First-principles data

Task: estimate the MACE-MPA-0 (machine-learned potential) result for cubic VMn₂Al intermetallic (#221).
Answer: v_t (polycrystal) 3.937 km s⁻¹ and Debye temperature from elastic wave velocities 563.5 K

Task: estimate the r2SCAN result for cubic potassium yttrium tin oxide KYSn₂O₆ (#225).
Answer: conduction-band effective mass 0.24 m0

Experiment gives GaInO3 (P63/mmc) a volume of 11.42 Å³/atom (diffraction).
Task: estimate the LDA result for rhombohedral gallium indium oxide GaInO₃ (#161).
Answer: volume 10.9 Å3/atom

Q: What does RPBE give for Sc3Zn (Pm-3m)?
A: The density of states within about 0.2 eV of the Fermi energy is 1.464 states/eV per atom and the ⟨v_F⟩ is 1.711 10⁵ m/s.

Task: estimate the PBEsol result for orthorhombic tin silicide SnSi₇ (#38) (biaxially strained by +2% in the (001) plane, cell otherwise fixed) (remark: doubtful: differences from other cells or methods may come from unequal k-meshes, smearings or other settings; without LO-TO splitting).
Answer: highest-frequency Γ mode without LO–TO splitting 465 1/cm

Q: What does HSE06@PBE give for trigonal SnSiC₂ (#156)?
A: The calculated E_g^dir is 2.993 eV.

Task: estimate the PET-OMat-S (machine-learned potential) result for monoclinic SiWO₅ (#6) (remark: without LO-TO splitting).
Answer: highest-frequency Γ mode without LO–TO splitting 987 1/cm

Task: estimate the GW (G₀W₀@PBE) result for trigonal GaB₃N₃P (#156).
Answer: calculated bandgap 1.27 eV

Task: estimate the PBE result for wurtzite SiGe (P63mc).
Answer: ΔH_f 0.06 eV atom⁻¹

As measured, unstrained RbBr (Fm-3m) has a band gap of 7.7 eV (single crystal).
Task: estimate the r²SCANh result for CsCl-type rubidium bromide (#221) (uniaxially strained by +2.25% along [110]).
Answer: calculated bandgap 5.55 eV

Task: estimate the r²SCAN+rVV10 result for hexagonal B₂NP (#187) (at 6 GPa).
Answer: volume 11.5 Å3/atom

Task: estimate the PBE+D3(BJ) result for trigonal Zn₈S₅Se₃ (#156) (ε_biax = +3% in the (0001) plane).
Answer: total energy per atom referenced to zero strain 15.73 meV/atom and mean in-plane normal stress in the tension-positive convention 3.907 GPa

Q: What does PET-OMat-S (machine-learned potential) give for trigonal indium gallium phosphide InGa₅P₆ (#156) (remark: without LO-TO splitting)?
A: The highest-frequency Γ mode without LO–TO splitting is 373 1/cm.

Task: estimate the SevenNet-l3i5 (machine-learned potential) result for orthorhombic SiGe₃O₈ (#65).
Answer: volume 9.2 Å3/atom

Task: estimate the PBE result for trigonal scandium indium aluminum nitride ScInAlN₃ (#156).
Answer: calculated E_g^dir 2.258 eV

Task: estimate the PBEsol result for VTi2ZrN4 (P2/m) (-2% biaxial strain in the (010) plane).
Answer: first-shell Ti bond distance (max.) 2.138 angstrom and out-of-plane strain ε_⊥ for the (010) orientation 1.397 %

Q: What does PBE give for rhombohedral Zr₃Ge₃N₈ (#166) (remark: without LO-TO splitting)?
A: The highest-frequency Γ mode without LO–TO splitting is 741 1/cm.

Task: estimate the PBEsol result for PbO2 (P42/mnm) (on the lattice of NaO2) (remark: doubtful: the gap is so narrow that the bands may be crossed or inverted).
Answer: calculated E_g^dir 0.715 eV

Task: estimate the GLLB-SC result for rhombohedral gallium aluminum antimonide GaAlSb₂ (#160).
Answer: calculated E_g^dir 0.895 eV

Q: What does PBE+D3 give for a 2D sheet of bismuth tellurochloride (-1.6% uniaxial strain along the shortest lattice vector)?
A: The lowest optical phonon frequency at Γ (imaginary shown as negative) is 96.53 1/cm.

Q: What does PBE+D3(BJ) give for monoclinic vanadium platinum selenide VPtSe₄ (#12) (ε_biax = -1.6% in the (100) plane)?
A: The net magnetic moment μ is 0.20 μ_B/atom.

Q: What does LDA give for rhombohedral Co₃GeSnS₂ (#166) (ε_biax = -1.5% in the (0001) plane)?
A: The density of states within about 0.2 eV of the Fermi energy is 0.626 states/eV per atom.

Q: What does PBEsol give for tetragonal barium strontium iridium oxide BaSrIrO₄ (#107)?
A: The density of states within about 0.2 eV of the Fermi energy is 0.520 states/eV per atom.

Task: estimate the MACE-MPA-0 (machine-learned potential) result for orthorhombic zirconium titanium silicide ZrTiSi₂ (#26).
Answer: volume 16.4 Å3/atom